Calculated properties

[r2SCAN] Cd6S2SeTe3 in Cm: volume = 31 Å³ per atom
[HSE06] C9SiSn2 in P3m1: volume = 10 Å³ per atom
[PBEsol] B2S3 in Cmc2_1: volume = 14 Å³ per atom [experiment: B2S3 (P21/c): volume 20.04 Å³/atom (diffraction)]
[PET-MAD-S 1.6 (machine-learned potential)] spinel GeMg2O4: volume = 10 Å³ per atom [experiment: volume 10.01 Å³/atom (diffraction)]
[MACE-MPA-0 (machine-learned potential)] ZrSn7O16 in P1: volume = 11 Å³ per atom
[HSE06] AuPdAgIn in Pmmm: volume = 18 Å³ per atom
[PBEsol] magnesium palladium oxide MgPd2O3 in Immm: volume = 11 Å³ per atom
[PET-OMat-S+D3(BJ) (machine-learned potential)] ruthenium oxide RuO4 in I-42m, under 6 GPa pressure: volume = 13 Å³ per atom
[HSE12s] calcium rhodium arsenide Ca2Rh3As in R-3m, +0.5% biaxial strain parallel to (0001): volume = 17 Å³ per atom
[PET-OMAD-S (machine-learned potential)] scandium silver zirconium sulfide ScAgZrS4 in Imma: volume = 21 Å³ per atom
[PET-OMat-S (machine-learned potential)] KNS3 in R3m: volume = 26 Å³ per atom
[MACE-MPA-0 (machine-learned potential)] ordered InGaS2.5Se0.5 in C2, ε_[100] = -1.5%, uniaxial: volume = 21 Å³ per atom
[r2SCAN] calcium nitride Ca3N2 in P-3m1, +2.4% biaxial strain parallel to (10-10): volume = 17 Å³ per atom
[r2SCAN] Mg2Cu3Zn3 in Amm2: volume = 14 Å³ per atom
[PBEsol] gallium aluminum nitride GaAl5N6 in P3m1, ε_[0001] = -3%, uniaxial: volume = 10 Å³ per atom
[MACE-MPA-0 (machine-learned potential)] molybdenum titanium carbide Mo3TiC4 in Cmmm: volume = 10 Å³ per atom
[LDA] AsInO4 in Cmmm: volume = 11 Å³ per atom
[PBEsol] Hg4SiGe3Te4 in P3m1, -1.5% biaxial strain in the (0001) plane: volume = 25 Å³ per atom
[r2SCAN] strontium scandium ruthenium germanide SrScRu2Ge2 in P4mm: volume = 21 Å³ per atom
[HSE12s] Ti-Mo-Al compound Ti2MoAl5 in Pmmm: volume = 15 Å³ per atom
[HSE06] Ir2Ni in P-3m1 (remark: doubtful): volume = 13 Å³ per atom
[r2SCAN] cadmium zirconium nitride Cd2ZrN2 in P-3m1: volume = 15 Å³ per atom
[LDA] lead selenide PbSe2 in Pa-3, +2.4% biaxial strain parallel to (111): volume = 29 Å³ per atom
[PET-OMAD-S (machine-learned potential)] W-Zn-Cd-Al compound W3Zn2CdAl6 in Fmmm: volume = 15 Å³ per atom
[r²SCAN+D4+SOC] HgP2 in Pna21, -0.75% uniaxial strain along [001]: volume = 22 Å³ per atom
[r2SCAN] Ag2SiTe4Zn in I-4: volume = 30 Å³ per atom
[PET-MAD-S 1.6 (machine-learned potential)] Cl2F4InTl in C2/m: volume = 18 Å³ per atom
[PBEsol] HgZn4S2Te3 in R3m: volume = 25 Å³ per atom
[r²SCAN+SOC] ordered In0.75Al0.25P0.25As0.75 in Pmm2: volume = 26 Å³ per atom
[mBEEF] BeSeTeZn in R3m: volume = 23 Å³ per atom
[PBEsol] potassium barium arsenide KBaAs in P6_3/mmc: volume = 32 Å³ per atom
[vdW-DF3-opt2] CdI2-type SiS2 in P-3m1: volume = 18 Å³ per atom [experiment: SiS2 (I-42d): volume 21.34 Å³/atom (diffraction)]